DFT results

r²SCAN run on wolframite-type MgMoO4 (space group P2/c) finished: calculated bandgap energy = 2.88 eV [experimental value: MgMoO4 (C2/m): band gap = 4.97 eV (single crystal, optical absorption edge)]
mBEEF run on Co5 Cu1 (space group P-6m2, hexagonal) finished: near-Fermi-level density of states (DOS, window half-width ≈ 0.4 eV) = 0.767 states/eV per atom, spin polarisation near the Fermi level = -65.46 %, largest local magnetic moment (spin contribution) = 1.800 μ_B
revTPSS run on YSeS (space group Pmmm), 1 + 1 superlattice finished: ΔE_f = -1.75 eV atom⁻¹
rev-vdW-DF2 run on Cl4 Li1 Tl1 (space group C2/m, monoclinic) finished: m_e* = 0.48 m_0